formula	space group	case	functional	remark	result	expt.
K2YSbTe4	P2/m, No. 10	-	PBEsol	-	shear modulus (Hill average) 17.22 GPa; Young's modulus (Hill average) 43.22 GPa; Poisson's ratio (Hill average) 0.255; longitudinal speed of sound in a polycrystal 3.303 km/s; transverse speed of sound in a polycrystal 1.894 km/s	-
K2Na2SiO4	C2/m	-	r²SCAN	without LO-TO splitting	highest zone-center phonon 684 cm-1	-
MgLaCu2Ge2	P-3m1, No. 164	in the MgLaPd2Ge2 lattice	PBEsol	-	calculated band gap 0.00 eV	-
NaLiSn2I6	R3, No. 146	-	r²SCAN	-	hole mass (harmonic mean over directions) 0.404 m_e; shear modulus (Hill average) 5.09 GPa; Young's modulus (Hill average) 13.09 GPa; elastic constant C11 15.57 GPa; elastic constant C12 7.49 GPa	-
HfRuIrAl	F-43m, No. 216	-1% uniaxial strain parallel to [111]	MACE-MPA-0 (machine-learned potential)	-	volume 15.4 Å³/atom	-
Nb2Pd3	Immm	+3% uniaxial strain along [010]	PBEsol	-	calculated band gap 0.00 eV	-
LiY2AuO2Te2	P-4m2, No. 115	+1.6% uniaxial strain parallel to [100]	HISS	-	lowest optical phonon at the zone centre (negative if imaginary) 32.40 cm⁻¹	-
SbB3O6	C2, No. 5	-	r²SCAN	-	bulk modulus 59 GPa	-
zinc-blende BAs	-	+2% biaxial (110) strain at constant perpendicular cell length	HSE06	-	calculated band gap 1.75 eV	unstrained BAs (cubic (zinc blende), F-43m): band gap 1.82 eV (single crystal, 300 K, UV-visible absorption)
BeZnSe2	R-3m	-	r2SCAN+D3(BJ)	-	formation energy -0.42 eV/atom	-
BaAgIn2Ge	Imm2, No. 44	-	HSE06	-	formation energy -0.39 eV/atom	-
BaSrSnO4	Cmcm, No. 63	-	PBEsol	-	shear modulus (Hill average) 56.68 GPa; Young's modulus (Hill average) 146.1 GPa; Poisson's ratio (Hill average) 0.289; longitudinal speed of sound in a polycrystal 5.530 km/s; transverse speed of sound in a polycrystal 3.013 km/s	-
Zr2AlN	R-3m	on the lattice of Zr2InN	HSE06	without LO-TO splitting	highest zone-center phonon 500 cm-1	-
Ca3BBiO3	P6_3/mmc, No. 194	-	AM05	-	electron effective mass 0.20 m_e	-
cinnabar (HgS)	P3_221, No. 154	+0.75% shear, axes [0001] and [1-100]	r2SCAN+D3(BJ)	-	calculated band gap 1.73 eV	unstrained HgS (cinnabar (alpha), P3121): band gap 2.1 eV (direct)
SrCuSb	P-6m2, No. 187	-	PBEsol	-	density of states within about 0.2 eV of the Fermi level 0.281 states/eV per atom; mean Fermi velocity 3.837 10⁵ m/s; shear modulus (Hill average) 33.61 GPa; Young's modulus (Hill average) 83.75 GPa; elastic constant C11 124.9 GPa; elastic constant C12 48.29 GPa	SrCuSb (P63/mmc): shear modulus 35 GPa (polycrystal, 99% dense, 295 K, sing-around ultrasonics), Young's modulus 85 GPa (polycrystal, 99% dense, 295 K, sing-around ultrasonics)